Computed values

When trigonal ZrSiC₂ (P3m1, No. 156) is calculated with DFT-PBE (remark: doubtful), the direction-averaged optical dielectric constant is 16.43 and the isotropically averaged refractive index n(λ → ∞) is 4.054. When tetragonal Ta₅B₂Si (I4/mcm, No. 140) (using the V₅B₂Si cell parameters) is calculated with vdW-DF, the density of states within about 0.4 eV of the Fermi energy is 0.345 states/eV per atom. We ran SevenNet-l3i5 (machine-learned potential) on rhombohedral Al₅P₂As₃ (R3m, No. 160) and found that its formation enthalpy is -0.6 eV per atom. We ran PET-OMat-S (machine-learned potential) on trigonal MnCd₂ZnO₄ (P3m1, No. 156) and found that its C44 is 22.55 GPa, its Hill-averaged Poisson ratio is 0.386, its isotropic aggregate VP is 4.878 km/s, its transverse wave speed cT in a polycrystalline solid is 2.101 km/s and its Debye temperature from elastic constants is 285.6 K. When moncheite (PtTe₂) (ε_biax = -1% in the (10-10) plane) is calculated with PBE+D3(BJ), the density of states within about 0.2 eV of the Fermi energy is 0.435 states/eV per atom, the strain energy is 2.010 meV atom⁻¹ and the average in-plane stress (tensile positive) is -1.299 GPa. When orthorhombic SiGe (Pmma, No. 51) (ε_biax = -1.2% in the (100) plane) is calculated with Tersoff (force field) (remark: without LO-TO splitting), the highest phonon wavenumber at q = 0 (without LO–TO splitting) is 519 cm^-1. When Si0.5Ge0.5 (diamond-type random alloy, Fd-3m) is measured, the highest zone-centre phonon is 490 cm⁻¹ (film, 300 K, Raman scattering). We ran PBE0 on tetragonal Pb₂TiSnO₆ (P4mm, No. 99) and found that its calculated minimum direct band gap is 4.059 eV. We ran DFT-PBE on cubic PbF₂ (Fm-3m, No. 225) (ε_biax = -1.2% in the (001) plane) and found that its average electron effective mass is 0.70 m_e. When rhombohedral Hf₂ZrCr₂N₅ (R3m, No. 160) is calculated with TPSS, the density of states within about 0.2 eV of the Fermi energy is 0.246 states/eV per atom, the spin polarisation of the electronic states near the Fermi level is -35.89 % and the maximum local spin moment is 2.448 μ_B. We ran SevenNet-0 (machine-learned potential) on In2GaSbAs2 (P3m1) (-0.8% uniaxial strain along [0001]) and found that its volume per atom is 30 Å³/atom. When orthorhombic GeC (Pmma, No. 51) is calculated with GFN1-xTB (tight binding), the volume per atom is 13 Å³/atom. We ran DFT-PBEsol on Al4P3As (R-3m) and found that its density ρ is 3.469 g/cm3, its mean nearest-neighbor separation is 2.517 Å, its unit-cell edge length a is 3.581 Å, its cell length c is 35.65 Å and its mean bond length between the Al site and its 6 nearest neighbours is 2.547 Å. When triclinic ReSb₄ (P-1, No. 2) (ε_biax = -1% in the (100) plane) is calculated with PET-OMat-S (machine-learned potential), the volume per atom is 27 Å³/atom. When Ga2AlAs3 (P3m1) is calculated with MACE-MPA-0 (machine-learned potential) (remark: without LO-TO splitting), the highest phonon wavenumber at q = 0 (without LO–TO splitting) is 332 cm^-1. When monoclinic In₃GaAl₂N₆ (Cm, No. 8) (ε_biax = -1.2% in the (001) plane) is calculated with HSE06@PBE, the calculated minimum direct band gap is 1.986 eV. We ran DFT-PBE on CdSnO3 (R32) (-3% biaxial strain in the (11-20) plane) (remark: doubtful) and found that its harmonic average of the effective mass of holes over crystal directions is 1.333 m_e and its strain energy is 15.23 meV atom⁻¹.